Computed values

Crystal	Space group	System	Method	Remark	Result	measured
wolframite NiWO4	-	-	DFT-r2SCAN	-	mean electron mass 0.97 electron masses	-
MgBrI	#156	-0.8% uniaxial strain along [11-20]	PBE+D3(BJ)	without LO-TO splitting	top optical phonon 281 cm⁻¹	-
tantalum niobium tungsten carbide TaNbWC3	#156	-2.25% uniaxial strain along [0001], other dimensions held	DFT-r2SCAN	-	calculated band gap 0.00 eV	-
beta-SnTe	-	-1% biaxial strain in the (110) plane	DFT-PBEsol	-	calculated band gap 0.00 eV	unstrained SnTe (rock salt, Fm-3m): band gap = 0.18 eV
Ta3Mn3Sn2 intermetallic	#187	-	revTPSS	-	density of states within about 0.2 eV of the Fermi level 0.898 states/eV per atom; spin polarisation near the Fermi level -13.42 %; largest spin moment on one atom 1.979 μB	-
W3MoO12	P4	-1% biaxial strain in the (100) plane	PET-OMat-S (machine-learned potential)	without LO-TO splitting	top optical phonon 1012 cm⁻¹	-
PdSe	P63/mmc	+2% uniaxial strain along [0001]	DFT-r2SCAN	-	mean Fermi velocity 4.343 10⁵ m/s; energy relative to the unstrained cell 1.937 meV/atom; uniaxial stress, positive in tension 1.698 GPa	-
V2TaTiC4	P2/c	-0.75% biaxial strain in the (100) plane	DFT-PBE	-	lattice constant a 5.258 Å; lattice constant b 6.028 Å; lattice constant c 5.213 Å; density 8.065 g/cm³; mean distance to the nearest neighbour 2.103 Å; shortest distance from V to its first shell of neighbours 2.077 Å	-
lithium tantalum niobium oxide Li2TaNbO6	#146	+1.5% biaxial strain in the (0001) plane	PET-OMAD-S (machine-learned potential)	-	volume 11.3 Å³ per atom	-
wurtzite InAs	#186	-	DFT-PBEsol	-	volume 28.3 Å³ per atom	InAs (F-43m): volume = 27.79 Å³/atom (diffraction)
tungsten vanadium silicide WVSi2	#25	-	DFT-PBE	-	density of states within about 0.2 eV of the Fermi level 0.634 states/eV per atom	-
HfSSe	#12	at 6 GPa	rev-vdW-DF2	without LO-TO splitting	top optical phonon 325 cm⁻¹	-
CuIn intermetallic	#166	-	DFT-r2SCAN	-	volume 17.8 Å³ per atom	-
Sn	#221	-	DFT-PBE	-	volume 29.3 Å³ per atom	Sn (I41/amd): volume = 27.05 Å³/atom (diffraction)
manganese carbide Mn5C2	#15	-	DFT-PBEsol	-	lattice constant a 11.44 Å; lattice constant b 4.437 Å; lattice constant c 4.883 Å; density 8.073 g/cm³; mean distance to the nearest neighbour 1.955 Å; β of the conventional cell 97.39 °	a = 11.672, b = 4.586, c = 5.097 Å (298 K, neutron powder diffraction, on the paper's own axes), density = 7.36 g/cm³ (X-ray)
GeSi3O8	#150	-	DFT-PBE	doubtful: it includes the strain energy of another functional's geometry	energy of formation -2.25 eV per atom	-
fcc Co	-	spins ferromagnetic	SCAN	-	density of states within about 0.4 eV of the Fermi level 0.630 states/eV per atom; spin polarisation near the Fermi level -58.86 %; largest spin moment on one atom 1.917 μB	Co (cubic close-packed (fcc), nanocrystalline, Fm-3m): ordered moment = 1.8 μB (film, 21.6 nm, for Co, 300 K, SQUID magnetometry)
magnesium zinc fluoride MgZnF4	#65	-	DFT-PBE	-	mean electron mass 0.51 electron masses	-
cesium silver titanium sulfide Cs2Ag2TiS4	#132	-	DFT (LDA)	-	calculated smallest direct gap 1.820 eV	-
hafnium zirconium niobium nitride HfZrNb2N4	#25	+2% biaxial strain in the (001) plane	DFT-r2SCAN	-	lattice constant a 3.124 Å; lattice constant b 5.625 Å; lattice constant c 5.249 Å; density 9.210 g/cm³; mean distance to the nearest neighbour 2.241 Å; shortest distance from Nb to its first shell of neighbours 2.247 Å	-
stannite-type Cu2FeGeSe4	-	-	DFT (LDA)	-	net moment 0.00 μB per atom	-
alpha-alane (AlH3)	-	at 1.5 GPa	DFT-PBE	-	lowest optical phonon at the zone centre (negative if imaginary) 303.2 cm⁻¹	-
Zn2STe	#156	at 1.5 GPa	TASK	-	calculated smallest direct gap 1.588 eV	-
hafnium zirconium oxide HfZrO4	#115	+1.2% biaxial strain in the (001) plane	DFT-PBE	-	lattice constant a 3.655 Å; lattice constant c 5.237 Å; density 7.920 g/cm³; mean distance to the nearest neighbour 2.087 Å; shortest distance from Zr to its first shell of neighbours 2.090 Å; longest distance from Zr to its first shell of neighbours 2.090 Å	-